NbMoCN (#160) | GGA-PBE | calculated density 8.231 g cm⁻³ | mean nearest-neighbour distance 2.143 Å | a 3.131 Å | unit-cell parameter c 15.31 Å | Nb-site bond length averaged over the 6 nearest neighbours 2.200 Å
WMoO6, two-dimensional structure, +3% biaxial strain in its plane | r²SCAN | calculated Eg 2.23 eV
CdZnSn2O6 (#146) | HSE06@PBE | calculated minimum vertical band gap 3.008 eV
Nb2SSe3 (#187) | PBE+D3(BJ) | mean atomic volume 20.6 Å³/atom
ZnHgSSe (#25), +1.5% biaxial strain in the (001) plane | GGA-PBEsol | mean atomic volume 24.0 Å³/atom
3R-WS2 | DFT-LDA | mean atomic volume 16.9 Å³/atom [experiment: volume = 17.74 Å³/atom (diffraction)]
trigonal Se (#154), -0.5% biaxial strain in the (0001) plane | r2SCAN+D3(BJ) | unit-cell parameter c 5.033 Å | calculated density 4.893 g cm⁻³ | mean nearest-neighbour distance 2.385 Å | minimum distance from Se to its nearest neighbors 2.385 Å | first-shell Se bond distance (max.) 2.385 Å | (0001) out-of-plane strain 0.224 % [experiment: unstrained Se (P3121): a = 4.35, c = 4.95 Å (286 K); unstrained Se (metallic, P3121): density = 4.79 g/cm³ (298 K)]
GaAlPAs (#156), +1% biaxial strain in the (0001) plane | GGA-PBEsol | directional harmonic mean hole mass ⟨1/mh*⟩⁻¹ 0.201 m₀ | elastic strain energy 2.260 meV atom⁻¹ | avg. in-plane stress (+ = tension) 1.738 GPa
MnCuTe2 (P4/mmm) | GGA-PBEsol | spin polarization around the Fermi energy -7.73 % | largest single-site spin moment (m_max) 3.855 Bohr magnetons
SrIn2P2 (#194), -3% uniaxial strain along [0001] | HSE06@PBE | calculated minimum vertical band gap 0.784 eV
Bi2PbSnO6 (#148) | rSCAN | mean atomic volume 16.3 Å³/atom
TiMoCN (P3m1), on the lattice of ZrMoCN | rev-vdW-DF2 | DOS within ~0.2 eV of EF 1.023 states/eV per atom | average electron speed at the Fermi level 2.215 10⁵ m/s